{"compound": "tetragonal Na2ZnSiTe4", "space_group": "No. 121", "method": "HSE", "calculated least direct gap [eV]": 1.17}
{"compound": "BaSn2O5", "space_group": "Pbam", "method": "HSE", "calculated least direct gap [eV]": 3.50}
{"compound": "CuMn2O5", "space_group": "C2/c", "method": "r2SCAN+U", "calculated least direct gap [eV]": 0.87}
{"compound": "orthorhombic Cd4Te3Se", "space_group": "No. 25", "method": "HSE", "calculated least direct gap [eV]": 1.39, "calculated band gap with spin-orbit coupling [eV]": 1.15}
{"compound": "orthorhombic CaSn2O4", "space_group": "No. 74", "method": "HSE", "calculated least direct gap [eV]": 2.70}
{"compound": "tetragonal TlGaTe2 (thallium gallium telluride)", "space_group": "No. 140", "method": "HSE", "calculated least direct gap [eV]": 1.01, "calculated band gap with spin-orbit coupling [eV]": 0.81, "experiment": "band gap 0.84 eV (thermal gap from electrical transport)"}
{"compound": "Cu2ZnSiSeS3", "space_group": "P1", "method": "HSE", "calculated least direct gap [eV]": 2.68, "density [g/cm³]": 4.30, "energy above competing phases [meV/atom]": 6}
{"compound": "rhombohedral As2Se3 (arsenic triselenide)", "space_group": "No. 166", "method": "HSE06+D3", "calculated least direct gap [eV]": 0.59, "calculated band gap with spin-orbit coupling [eV]": 0.50, "density [g/cm³]": 5.94, "energy above competing phases [meV/atom]": 21, "experiment": "As2Se3 (amorphous): optical gap 1.8 eV (bulk glass); As2Se3 (amorphous, glass): density 4.64 g/cm³; As2Se3 (phase not stated): smallest direct gap 2.0 eV (single crystal, 300 K, optical absorption)"}
{"compound": "rhombohedral Cd2InMo3Se8", "space_group": "No. 166", "method": "HSE", "calculated least direct gap [eV]": 1.58}
{"compound": "CuInTeS", "space_group": "I212121", "method": "HSE", "calculated least direct gap [eV]": 0.92, "calculated band gap with spin-orbit coupling [eV]": 0.78, "density [g/cm³]": 5.44, "energy above competing phases [meV/atom]": 48}
{"compound": "rhombohedral PbTi(BO3)2", "space_group": "No. 148", "method": "HSE", "calculated least direct gap [eV]": 4.16, "density [g/cm³]": 5.40, "energy above competing phases [meV/atom]": 15}
{"compound": "double perovskite barium lutetium tantalate", "method": "r2SCAN0", "calculated least direct gap [eV]": 6.21, "density [g/cm³]": 8.27, "energy above competing phases [meV/atom]": -103}
{"compound": "H-lanthanum borate", "space_group": "No. 11", "method": "HSE", "calculated least direct gap [eV]": 6.56, "density [g/cm³]": 5.11, "energy above competing phases [meV/atom]": 10, "experiment": "density 5.12 g/cm³ (high-temperature monoclinic, X-ray density)"}
{"compound": "CuZnGaTe3", "space_group": "Cm", "method": "HSE", "calculated least direct gap [eV]": 1.20, "calculated band gap with spin-orbit coupling [eV]": 0.93}
{"compound": "orthorhombic BaZnOSe", "space_group": "No. 63", "method": "HSE", "calculated least direct gap [eV]": 3.01}
{"compound": "rhombohedral Ge4As2Te7", "space_group": "No. 166", "method": "HSE", "calculated least direct gap [eV]": 0.46}
{"compound": "monoclinic CuGaSeS", "space_group": "No. 9", "method": "HSE", "calculated least direct gap [eV]": 1.74, "calculated band gap with spin-orbit coupling [eV]": 1.72, "experiment": "CuGaSeS (I-42d): optical gap 1.92 eV (absorption), optical gap 1.92 eV (temperature not clearly stated, probably 77 K, absorption)"}
{"compound": "Ca2PBr", "space_group": "R-3m", "method": "HSE", "calculated least direct gap [eV]": 2.65}
{"compound": "orthorhombic In4Se3 (tetraindium triselenide)", "space_group": "No. 58", "method": "HSE", "calculated least direct gap [eV]": 0.82, "calculated band gap with spin-orbit coupling [eV]": 0.80, "density [g/cm³]": 5.72, "energy above competing phases [meV/atom]": 32, "experiment": "band gap 0.62 eV (optical measurement), band gap 0.65 eV"}
{"compound": "orthorhombic Ra2Si", "space_group": "No. 62", "method": "HSE", "calculated least direct gap [eV]": 0.22, "density [g/cm³]": 6.28, "energy above competing phases [meV/atom]": -9}
{"compound": "orthorhombic TiSnO4", "space_group": "No. 65", "method": "HSE", "calculated least direct gap [eV]": 3.40, "calculated band gap with spin-orbit coupling [eV]": 3.41}
{"compound": "Ga2AlN3", "space_group": "Cmc21", "method": "HSE", "calculated least direct gap [eV]": 4.02, "calculated band gap with spin-orbit coupling [eV]": 4.01, "experiment": "Ga2AlN3 (alloy, P63mc): band gap 4.09 eV (film, photoluminescence peak)"}
{"compound": "tetragonal ZnBeO2", "space_group": "No. 122", "method": "HSEsol", "calculated least direct gap [eV]": 4.64, "density [g/cm³]": 5.03, "energy above competing phases [meV/atom]": 48}
{"compound": "chalcopyrite magnesium germanium arsenide", "method": "HSE06+D3", "calculated least direct gap [eV]": 1.78, "calculated band gap with spin-orbit coupling [eV]": 1.72, "density [g/cm³]": 4.33, "energy above competing phases [meV/atom]": 33}